{"formula": "TiO", "sg": "P-62m", "case": "Pd substituting for Ti (6-fold site), 1 in 18", "xc": "r2SCAN", "lattice constant a [Å]": 5.006, "lattice constant c [Å]": 2.898, "⟨d⟩ from the doped site to its 6 NNs [Å]": 2.304, "per-atom volume change ΔV/V_0 [%]": 2.202}
{"formula": "tetragonal GeSc2Se4", "sg": "I41/amd", "case": "Bi substituting for Ge, substituted fraction x = 1/4", "xc": "r2SCAN", "lattice constant a [Å]": 8.050, "lattice constant c [Å]": 11.36, "⟨d⟩ from the doped site to its 4 NNs [Å]": 2.791, "per-atom volume change ΔV/V_0 [%]": 1.918}
{"formula": "trigonal HfSSe3Zr", "sg": "P3m1", "xc": "r²SCAN+D3(BJ)", "lattice constant a [Å]": 3.739, "lattice constant c [Å]": 24.43}
{"formula": "tetragonal InPd2SbZr2", "sg": "I-42d", "xc": "r2SCAN", "lattice constant a [Å]": 6.352, "lattice constant c [Å]": 12.75}
{"formula": "orthorhombic AlS3Y4", "sg": "Cmmm", "case": "In substituting for Al, substituted fraction x = 1/4", "xc": "r2SCAN", "lattice constant a [Å]": 8.185, "lattice parameter b [Å]": 11.43, "lattice constant c [Å]": 3.912, "⟨d⟩ from the doped site to its 6 NNs [Å]": 2.928, "per-atom volume change ΔV/V_0 [%]": 0.719}
{"formula": "tetragonal Ag2Pd5Te", "sg": "I4mm", "case": "Br substituting for Te, substituted fraction x = 1/4", "xc": "r2SCAN", "lattice constant a [Å]": 6.631, "lattice constant c [Å]": 6.031, "⟨d⟩ from the doped site to its 9 NNs [Å]": 2.935, "per-atom volume change ΔV/V_0 [%]": 0.060}
{"formula": "tetragonal AsCsMn", "sg": "P4/nmm", "case": "Al substituting for Mn, substituted fraction x = 1/8", "xc": "PBEsol", "remark": "doubtful: the cell's symmetry or starting geometry may have kept it from a lower structure", "lattice constant a [Å]": 4.128, "lattice constant c [Å]": 12.49, "per-atom volume change ΔV/V_0 [%]": 2.320}
{"formula": "orthorhombic S4Sc3", "sg": "Cmmm", "case": "P substituting for S (4-fold site), 25% P doping", "xc": "r2SCAN", "lattice constant a [Å]": 7.534, "lattice parameter b [Å]": 10.24, "lattice constant c [Å]": 3.723, "⟨d⟩ from the doped site to its 4 NNs [Å]": 2.568, "per-atom volume change ΔV/V_0 [%]": 2.612}
{"formula": "orthorhombic Ba2Ga4Pt5", "sg": "Fmmm", "case": "Al substituting for Ga, substituted fraction x = 1/12", "xc": "r2SCAN", "lattice constant a [Å]": 5.776, "lattice parameter b [Å]": 10.30, "lattice constant c [Å]": 15.28, "⟨d⟩ from the doped site to its 5 NNs [Å]": 2.524, "per-atom volume change ΔV/V_0 [%]": 0.022}
{"formula": "tetragonal AlBiO6Sr2", "sg": "I4/m", "xc": "HSE06", "lattice constant a [Å]": 5.559, "lattice constant c [Å]": 8.030, "mass per unit volume [g/cc]": 6.788, "average distance from each atom to its closest neighbor [Å]": 2.073, "shortest interatomic contact [Å]": 1.918}
{"formula": "Pt4S3Se5", "case": "sheet", "xc": "r2SCAN", "lattice constant a [Å]": 3.636, "lattice parameter b [Å]": 12.60, "thickness between the outermost atoms [Å]": 2.827}
{"formula": "monoclinic Ba2BiNbO6", "sg": "C2/c", "case": "Zr substituting for Bi, substituted fraction x = 1/4", "xc": "r2SCAN", "lattice constant a [Å]": 8.500, "lattice parameter b [Å]": 8.586, "lattice constant c [Å]": 8.483, "⟨d⟩ from the doped site to its 6 NNs [Å]": 2.140, "per-atom volume change ΔV/V_0 [%]": -1.782}
{"formula": "monoclinic Al6InN8Sc", "sg": "C2/m", "case": "P substituting for N (site 3 of 4), 6.25% P doping", "xc": "r2SCAN", "lattice constant a [Å]": 19.90, "lattice parameter b [Å]": 3.003, "lattice constant c [Å]": 5.167, "⟨d⟩ from the doped site to its 6 NNs [Å]": 2.301, "per-atom volume change ΔV/V_0 [%]": 4.930}
{"formula": "triclinic Ge3Na2P3", "sg": "P-1", "xc": "r2SCAN", "lattice constant a [Å]": 3.618, "lattice parameter b [Å]": 9.004, "lattice constant c [Å]": 11.36}
{"formula": "bcc V", "case": "Bi substitutional, substituted fraction x = 1/32", "xc": "r2SCAN", "lattice constant a [Å]": 3.007, "⟨d⟩ from the doped site to its 8 NNs [Å]": 2.758, "per-atom volume change ΔV/V_0 [%]": 2.444}
{"formula": "LiTbCu2P2", "sg": "C2/m", "case": "Cd substituting for Li, 1 in 4", "xc": "PBEsol", "lattice constant a [Å]": 6.831, "lattice parameter b [Å]": 3.945, "lattice constant c [Å]": 6.750, "⟨d⟩ from the doped site to its 12 NNs [Å]": 2.757, "per-atom volume change ΔV/V_0 [%]": 4.953}
{"formula": "InGa4AlN6", "sg": "R3", "xc": "HSE06", "lattice constant a [Å]": 5.593, "lattice constant c [Å]": 15.68}
{"formula": "HfGe4SiN8", "sg": "R3m", "xc": "r2SCAN", "lattice constant a [Å]": 5.888, "lattice constant c [Å]": 14.39}
{"formula": "ScZrPd4Ga2", "sg": "P-6m2", "case": "Au substituting for Pd (next to 3 Ga, 4 Pd, 3 Sc and 1 Zr), 1 in 16", "xc": "r2SCAN", "lattice constant a [Å]": 4.290, "lattice constant c [Å]": 8.581, "⟨d⟩ from the doped site to its 11 NNs [Å]": 2.822, "per-atom volume change ΔV/V_0 [%]": 0.517}
{"formula": "TiRu4Si3", "sg": "Pmmm", "xc": "r2SCAN", "lattice constant a [Å]": 2.971, "lattice parameter b [Å]": 4.165, "lattice constant c [Å]": 8.309, "mass per unit volume [g/cc]": 8.664, "average distance from each atom to its closest neighbor [Å]": 2.533, "average distance d_avg from Si to the 8 nearest atoms [Å]": 2.547}
{"formula": "trigonal Sb2VZr6", "sg": "P31m", "case": "Pb substituting for Sb, substituted fraction x = 1/6", "xc": "r2SCAN", "lattice constant a [Å]": 7.769, "lattice constant c [Å]": 3.788, "⟨d⟩ from the doped site to its 9 NNs [Å]": 3.056, "per-atom volume change ΔV/V_0 [%]": 0.630}
{"formula": "V3Ag2", "sg": "I4/mmm", "xc": "r2SCAN", "lattice constant a [Å]": 3.017, "lattice constant c [Å]": 16.37, "mass per unit volume [g/cc]": 8.213, "average distance from each atom to its closest neighbor [Å]": 2.626, "shortest interatomic contact [Å]": 2.513}
{"formula": "epsilon-NTa", "sg": "P-62m", "xc": "r2SCAN", "lattice constant a [Å]": 5.210, "lattice constant c [Å]": 2.913, "mass per unit volume [g/cc]": 14.18, "average distance from each atom to its closest neighbor [Å]": 2.085, "average distance d_avg from N to the 5 nearest atoms [Å]": 2.143, "experimental value": "a = 5.191, c = 2.906 Å (ε, hexagonal), density 14.36 g/cm³ (hexagonal, theoretical (X-ray) density)"}
{"formula": "delafossite PdCoO2", "sg": "R-3m", "case": "Sb substituting for Pd, 1 in 7", "xc": "r2SCAN", "lattice constant a [Å]": 2.828, "lattice constant c [Å]": 18.06, "⟨d⟩ from the doped site to its 2 NNs [Å]": 2.117, "per-atom volume change ΔV/V_0 [%]": 1.895}
{"formula": "rhombohedral Fe4Mn", "sg": "R-3m", "case": "Cr substituting for Mn, substituted fraction x = 1/7", "xc": "PBEsol", "remark": "doubtful", "lattice constant a [Å]": 3.935, "lattice constant c [Å]": 12.07, "⟨d⟩ from the doped site to its 8 NNs [Å]": 2.412, "per-atom volume change ΔV/V_0 [%]": 0.263}
{"formula": "orthorhombic Na2PSe3", "sg": "Cmce", "xc": "PBEsol", "lattice constant a [Å]": 11.68, "lattice parameter b [Å]": 13.12, "lattice constant c [Å]": 7.965, "experimental value": "a = 11.836, b = 13.311, c = 8.061 Å (on the paper's own axes)"}
{"formula": "trigonal Ba3Fe2MgO9", "sg": "P-3m1", "case": "Mn substituting for Fe, substituted fraction x = 1/6", "xc": "r2SCAN", "lattice constant a [Å]": 5.588, "lattice constant c [Å]": 6.869, "⟨d⟩ from the doped site to its 6 NNs [Å]": 1.965, "per-atom volume change ΔV/V_0 [%]": 0.690}
{"formula": "tetragonal Pt3RuY4", "sg": "P4/mmm", "xc": "r2SCAN", "lattice constant a [Å]": 3.455, "lattice constant c [Å]": 13.87, "mass per unit volume [g/cc]": 10.45, "average distance from each atom to its closest neighbor [Å]": 2.986, "shortest interatomic contact [Å]": 2.954}
{"formula": "MoAl5", "sg": "P6322", "case": "Li substituting for Al (site 2 of 3), 2.5% Li", "xc": "r2SCAN", "lattice constant a [Å]": 4.873, "lattice constant c [Å]": 8.827, "⟨d⟩ from the doped site to its 12 NNs [Å]": 2.763, "per-atom volume change ΔV/V_0 [%]": -0.040}
{"formula": "monoclinic As2Mo3P6W", "sg": "Cm", "case": "Te substituting for P (site 2 of 6), substituted fraction x = 1/18", "xc": "r2SCAN", "lattice constant a [Å]": 11.43, "lattice parameter b [Å]": 3.206, "lattice constant c [Å]": 10.23, "⟨d⟩ from the doped site to its 5 NNs [Å]": 2.609, "per-atom volume change ΔV/V_0 [%]": 1.997}
{"formula": "Hg4ZnSeTe4", "sg": "I-4", "xc": "r2SCAN", "lattice constant a [Å]": 10.11, "lattice constant c [Å]": 6.412}
{"formula": "rhombohedral Cr2HfN4Zr", "sg": "R3m", "case": "C substituting for N (site 4 of 8), 4.17% C doping", "xc": "PBEsol", "lattice constant a [Å]": 3.116, "lattice constant c [Å]": 57.19, "⟨d⟩ from the doped site to its 6 NNs [Å]": 2.081, "per-atom volume change ΔV/V_0 [%]": -0.083}